DFT results

Formula & Space group & System & Theory & Remark & Result & measured \\
\hline
Al$_{2}$CaTe$_{4}$ & #111 & - & SCAN0 & - & calculated direct band gap 3.066 eV & - \\
Al$_{3}$MnNi$_{2}$ & #123 & - & HSE06 & not the ground state & electronic density of states near the Fermi level (within about 0.2 eV) 0.267 states/eV per atom; spin polarisation of the electronic states near the Fermi level -15.84 %; maximum atom-resolved spin moment 3.843 μB & - \\
ordered InOCl$_{0.5}$Br$_{0.5}$ & #25 & keeping the Tl$_{2}$O$_{2}$ClBr lattice & vdW-DF-C09 & - & m$_{e}$* 0.32 m_e & - \\
Hf$_{2}$Se$_{6}$Ti & #12 & - & HSE06 & doubtful: it includes the strain energy of another functional's geometry & ΔE$_{f}$ -1.44 eV/atom & - \\
Co$_{2}$CuFeGe$_{8}$La$_{4}$ & #8 & (001) biaxial strain, ε = -4.5% & r2SCAN+SOC & - & calculated energy band gap 0.00 eV & - \\
Li2CaPH & Cmcm & on the lattice of Li2SrPH & r2SCAN & doubtful & directionally averaged hole effective mass (harmonic mean) 0.481 m_e & - \\
CaNi$_{2}$Sb$_{2}$ & #139 & - & r2SCAN & - & electronic density of states near the Fermi level (within about 0.2 eV) 0.463 states/eV per atom & - \\
Ba2LaSbO6 & R-3 & - & GW (G0W0@PBEsol) & - & calculated energy band gap 5.94 eV & - \\
C$_{6}$F$_{4}$I$_{2}$ & #14 & external pressure of 0.5 GPa & SOGGA11 & - & calculated energy band gap 3.24 eV & - \\
Bi$_{2}$O$_{7}$Ta$_{2}$ & #227 & keeping the Bi$_{2}$Ir$_{2}$O$_{7}$ lattice & PBEsol & - & electronic density of states near the Fermi level (within about 0.4 eV) 0.497 states/eV per atom & - \\
As$_{3}$Ga$_{7}$N$_{3}$Sb & #44 & under uniaxial strain of -1% in the [100] direction & PET-MAD-S 1.6 (machine-learned potential) & - & volume per atom 17.8 Å3/atom & - \\
Nb3Ir & Pm-3n & -2.4% biaxial strain in the (111) plane & rMS-RPBEl & - & electronic density of states near the Fermi level (within about 0.2 eV) 0.650 states/eV per atom; strain energy per atom 22.30 meV/atom; mean biaxial stress (tension positive) -8.799 GPa & - \\
CoFe$_{3}$MnPd & #156 & external pressure of 10 GPa & PBEsol & - & electronic density of states near the Fermi level (within about 0.2 eV) 1.334 states/eV per atom; spin polarisation of the electronic states near the Fermi level -1.18 %; maximum atom-resolved spin moment 2.406 μB & - \\
CaLaIr3Rh & R-3m & on the lattice of SrCaIr3Rh & PBEsol & - & calculated energy band gap 0.00 eV & - \\
SnTe & #62 & under uniaxial strain of +1% in the [010] direction & r2SCAN & - & calculated energy band gap 0.33 eV & unstrained SnTe (rock salt, Fm-3m): band gap 0.18 eV \\
As$_{4}$C$_{5}$ & #161 & external pressure of 2 GPa & HSE06 & - & calculated energy band gap 0.00 eV & - \\